We ran PBE+D3 on InAl3O6 (R3, no. 146) and found that its orientationally averaged effective hole mass (harmonic average) is 2.241 m₀.
When HfZr3O8 (Amm2) is calculated with GGA-PBEsol (remark: doubtful), the orientationally averaged effective hole mass (harmonic average) is 1.706 m₀.
When Ca2ZrPbO6 (P4/mmm, no. 123) is calculated with GGA-PBEsol (remark: doubtful), the orientationally averaged effective hole mass (harmonic average) is 1.232 m₀.
We ran r²SCAN+D3(BJ) on Se5S (P1) (remark: doubtful) and found that its a-axis length is 4.307 Å.
We ran r²SCAN on rubidium-intercalated graphite (RbC8) (-0.75% uniaxial strain along [010]) and found that its mean atomic volume is 13 A^3/atom.
We ran GGA-PBEsol on GaSb (-0.8% uniaxial strain along [001]) (remark: without LO-TO splitting) and found that its ω_max(Γ) is 224 cm-1. Experimentally, unstrained GaSb (zinc blende, F-43m) has a highest zone-centre phonon of 225.6 cm⁻¹ (Raman scattering).
We ran DFT-LDA on CdZn4Se5 (I-4m2, no. 119) and found that its calculated Eg is 0.8 eV. Experimentally, Cd0.2Zn0.8Se (alloy, zincblende, F-43m) has a band gap of 2.37 eV (film, 300 K, spectroscopic ellipsometry).
When SrPbTi2O6 (P4/mmm, no. 123) (-1% uniaxial strain along [001]) is calculated with WC (remark: doubtful), the orientationally averaged effective hole mass (harmonic average) is 1.465 m₀.
When Ge3N4 (P31c, no. 159) is calculated with r²SCAN, the E_form is -0.2 eV/atom. When Ge3N4 (phase not stated) is measured, the formation enthalpy is -15.1 kcal/mol (298 K).
When TiAl (Cmcm, no. 63) is calculated with r²SCAN, the mean atomic volume is 16 A^3/atom.
We ran PBE+U on Cs4CdMn3F12 (R-3m, no. 166) and found that its a-axis length is 6.438 Å and its c-axis length is 31.62 Å.
When PtGe2 (Pnnm) (+1% biaxial strain in the (001) plane) is calculated with r²SCAN, the mean atomic volume is 18 A^3/atom. Experimentally, unstrained PtGe2 (Pnnm) has a volume of 17.39 Å³/atom (diffraction).
We ran PBEsol+D3(BJ) on α-quartz SiO2 (P3_221, no. 154) and found that its mean atomic volume is 12 A^3/atom. Experiment gives it a volume of 12.58 Å³/atom (diffraction).
We ran GGA-PBE on SnGeO4 (Pmn2_1, no. 31) (+3.38% shear strain between [001] and [100]) and found that its strain energy Es is 3.646 meV/atom and its tangential stress is 3.078 GPa.
When GeTi2SnO6 (P4/mmm) is calculated with GGA-PBEsol, the E_form is -2.2 eV/atom.
When In7AlP7As (Pm, no. 6) (+1.5% biaxial strain in the (001) plane) is calculated with r²SCAN, the a-axis length is 7.302 Å, the cell parameter along the b axis is 4.215 Å, the c-axis length is 13.67 Å, the crystal density is 4.501 g/cm3, the mean nearest-neighbour distance is 2.525 Å and the distance from indium to the closest atom in its first coordination shell is 2.537 Å.
When TiWC (P3m1, no. 156) is calculated with optB88-vdW, the near-Fermi-level density of states (DOS, window half-width ≈ 0.2 eV) is 0.343 states/eV per atom and the mean magnitude of the group velocity on the Fermi surface is 2.169 10⁵ m/s.
When MnFe (Pm-3m, no. 221) is calculated with WC, the near-Fermi-level density of states (DOS, window half-width ≈ 0.2 eV) is 1.126 states/eV per atom, the mean magnitude of the group velocity on the Fermi surface is 3.103 10⁵ m/s, the spin polarization around the Fermi energy is 53.90 % and the max. atomic spin moment ms is 1.623 Bohr magnetons.
When SnO2 (R32, no. 155) is calculated with rigid-ion Morse (force field), the lowest Γ-point phonon frequency excluding acoustic modes (imaginary reported as negative) is 56.57 cm-1.
When CuAl2 (Fm-3m, no. 225) (on the lattice of PtAl2) is calculated with GGA-PBEsol, the lowest Γ-point phonon frequency excluding acoustic modes (imaginary reported as negative) is 226.3 cm-1.
We ran DFT-LDA on wurtzite CdS and found that its mean atomic volume is 24 A^3/atom. Experimentally, it has a volume of 25.12 Å³/atom (diffraction).
When MnFeNi2 (P4/mmm, no. 123) is calculated with WC, the near-Fermi-level density of states (DOS, window half-width ≈ 0.2 eV) is 1.258 states/eV per atom, the mean magnitude of the group velocity on the Fermi surface is 2.589 10⁵ m/s, the spin polarization around the Fermi energy is 20.16 % and the max. atomic spin moment ms is 2.601 Bohr magnetons.
We ran PET-OMat-S (machine-learned potential) on AlCu (P4/mmm, no. 123) (-0.75% uniaxial strain along [110]) (remark: without LO-TO splitting) and found that its ω_max(Γ) is 258 cm-1.
We ran GGA-PBEsol on Zr2MoN3 (P-3m1, no. 164) (+1% biaxial strain in the (0001) plane) and found that its a-axis length is 3.213 Å, its c-axis length is 7.516 Å, its crystal density is 7.920 g/cm3, its mean nearest-neighbour distance is 2.224 Å, its distance from molybdenum to the closest atom in its first coordination shell is 2.197 Å and its maximum first-shell Mo–neighbour separation r_max is 2.197 Å.